Simulation summary

CoPdNi4 (space group #65), +1.5% biaxial strain in the (001) plane; r²SCAN; lowest optical phonon frequency at Γ (imaginary shown as negative): 140.8 cm⁻¹
ordered LiMg0.5Cd0.5N (space group #160); r²SCAN; volume per atom: 11.3 Å^3/atom
KAuSe2O8 (space group #2); r²SCAN (remark: without LO-TO splitting); highest Γ-point phonon frequency: 985 cm⁻¹
Ta2ZnAl (space group #38); PET-MAD-S 1.6 (machine-learned potential); volume per atom: 16.1 Å^3/atom
Ga7PAs6 (space group I-4m2), on the lattice of Ga7PSb6; HISS; computed band gap: 0.26 eV
CoTlSi (space group P21/m); mBEEF; DOS within ~0.2 eV of E_F: 0.555 states/eV per atom
zircon-type ScVO4; PBEsol; bulk modulus: 161 GPa [experimental value: bulk modulus = 178 GPa (zircon, 300 K, high-pressure powder XRD)]
KCN (space group #62); HSE06; computed band gap: 6.90 eV